Simulation summary

PBEsol predicts that lonsdaleite Ge has an average volume per atom of 23 A^3/atom. Experimentally, Ge (Fd-3m) has a volume of 22.64 Å³/atom (298 K, diffraction).
revPBE gives NiCoFe2 in Fm-3m (under 12 GPa pressure) a magnetic moment of 1.9 μ_B/atom.
PBE gives Mn2Ca2SbAs2 in C2/m a magnetic moment of 0.0 μ_B/atom.
LDA gives AlB3P4 in Imm2 an average volume per atom of 17 A^3/atom.
rSCAN predicts that NdNiO3 in Pm-3m (at 3 GPa) has an electronic density of states near the Fermi level (within about 0.2 eV) of 1.438 states/eV per atom, a spin polarisation near the Fermi level of 90.55 % and a max. atomic spin moment ms of 2.756 μ_B. When NdNiO3 (perovskite, Pnma) at ambient pressure is measured, the ordered moment is 2 μB (for Nd, 0.2 K, large-moment Nd site).
non-SCC DFTB (tight binding) gives alpha-quartz SiO2 in P3221 (biaxial ε∥ = -0.8%, (0001) plane) an average volume per atom of 12 A^3/atom. Measurements on unstrained SiO2 (P3221) find a volume of 12.55 Å³/atom (diffraction).
LDA gives AgNi in R-3m a Fermi velocity averaged over the Fermi surface of 3.196 10⁵ m/s and a max. atomic spin moment ms of 0.144 μ_B.
r2SCAN predicts that MoHf3N4 in R-3m (at 1.5 GPa) has an average volume per atom of 11 A^3/atom.
revPBE gives Re2Nb in P-3m1 (remark: without LO-TO splitting) an ω_max(Γ) of 215 cm^-1.
revPBE gives AlBP2 in P3m1 an average volume per atom of 16 A^3/atom.
r2SCAN predicts that In3Te4 in Fd-3m has an average volume per atom of 35 A^3/atom.
PBEsol predicts that rutile MgF2 (biaxial ε∥ = -0.5%, (001) plane) has a static dielectric constant κ of 5. In experiments on MgF2 (P42/mnm), the static permittivity is 5.29 (at 300 K, by the two-fluid substitution method, on a polycrystal).
MACE-MPA-0 (machine-learned potential) gives BaNi2AsBi in I4mm (remark: without LO-TO splitting) an ω_max(Γ) of 214 cm^-1.
PBE gives a free-standing 2D crystal of SnGeRhVTe6 a calculated bandgap energy of 0.0 eV.
PBEsol gives Fe2Co4PbSi in R-3m (-1% biaxial strain in the (0001) plane) a magnetic moment of 1.2 μ_B/atom.
PBEsol gives Hf2SnGeO8 in Cm an electron effective mass m* of 0.46 m_0.
SevenNet-l3i5 (machine-learned potential) gives ZnRuFe2 in Fm-3m a C11 of 153.5 GPa, a C12 of 178.3 GPa and a C44 of 56.09 GPa.
PBE gives CaCu5-type Ni5La in P6/mmm an electronic density of states near the Fermi level (within about 0.2 eV) of 0.991 states/eV per atom, a spin polarisation near the Fermi level of -36.80 % and a max. atomic spin moment ms of 0.341 μ_B.
PW91 predicts that face-centered cubic Pd has a C44 of 62.94 GPa. Measurements on it find a C44 of 71.7 GPa (at room temperature, on a single crystal).
PBEsol predicts that GeH4 in Cmcm has a calculated density of 3.219 g/cm^3, a mean nearest-neighbor separation of 1.069 angstrom, an a-axis length of 3.873 angstrom, a lattice constant b of 9.825 angstrom, a unit cell dimension c of 4.156 angstrom and an average nearest-neighbor distance at the 3-coordinate Ge site of 2.269 angstrom.
SevenNet-l3i5+D3(BJ) (machine-learned potential) gives ZnCd3Se2Te2 in P3m1 a Hill shear modulus of 12.20 GPa, a Young's modulus E in the Hill approximation of 33.61 GPa, a C11 of 61.61 GPa, a C12 of 40.58 GPa, a C13 of 32.83 GPa and a C33 of 76.36 GPa.
PET-OMAD-S (machine-learned potential) predicts that SrB6 in Pm-3m has a lowest q = 0 optical phonon frequency ν_opt (minus sign if imaginary) of 209.8 cm^-1.
PBEsol gives ZrHf2SiO8 in I-42m a calculated density of 7.989 g/cm^3, a mean nearest-neighbor separation of 1.880 angstrom, an a-axis length of 4.925 angstrom, a unit cell dimension c of 10.36 angstrom and an average nearest-neighbor distance at the 4-coordinate Si site of 1.672 angstrom.
PBEsol gives CaMnSSe in Cm (+1.6% uniaxial strain along [100]) an average volume per atom of 21 A^3/atom.
PBEsol gives fluorite CdF2 in Fm-3m a ν (Hill average) of 0.374, an aggregate compressional wave velocity VP of 4.831 km/s, a speed of sound (shear waves, polycrystal) of 2.164 km/s and a Debye temperature ΘD from the average sound velocity of 307.6 K. Measurements on CdF2 (Fm-3m) find a Poisson's ratio of 0.358 (fluorite, 295 K, Hill average of single-crystal constants, ultrasonic pulse), a longitudinal speed of sound of 4.838 km/s (fluorite, 295 K, Hill average of single-crystal constants, ultrasonic pulse), a transverse speed of sound of 2.274 km/s (fluorite, 295 K, Hill average of single-crystal constants, ultrasonic pulse) and a Debye temperature of 328.5 K (fluorite, calorimetric).
vdW-DF2 predicts that Mo2TiSi2C5 in R3m has an electronic density of states near the Fermi level (within about 0.2 eV) of 0.468 states/eV per atom.
PET-MAD-S 1.6 (machine-learned potential) gives Zn2Pb3SeTe4 in C2/m (uniaxial strain ∥ [100]: -0.8%) an average volume per atom of 32 A^3/atom.
r2SCAN gives Sc2O2Te in I4/mmm a calculated minimum direct band gap of 2.030 eV.
PBE0@PBE predicts that LuSbN2F2 in P-4m2 has a calculated minimum direct band gap of 2.268 eV.
PBE gives Ag3ClBr2 in P-3m1 an a-axis length of 4.083 angstrom, a unit cell dimension c of 9.957 angstrom, a calculated density of 5.994 g/cm^3 and a mean nearest-neighbor separation of 2.870 angstrom.
SevenNet-l3i5 (machine-learned potential) gives AlScO3 in C2/c (under 4 GPa pressure) an average volume per atom of 10 A^3/atom. Measurements on AlScO3 (Pnma) at ambient pressure find a volume of 9.30 Å³/atom (293 K, diffraction).
GLLB-SC gives Sn4Pb2SSe5 in Cm a calculated bandgap energy of 0.4 eV.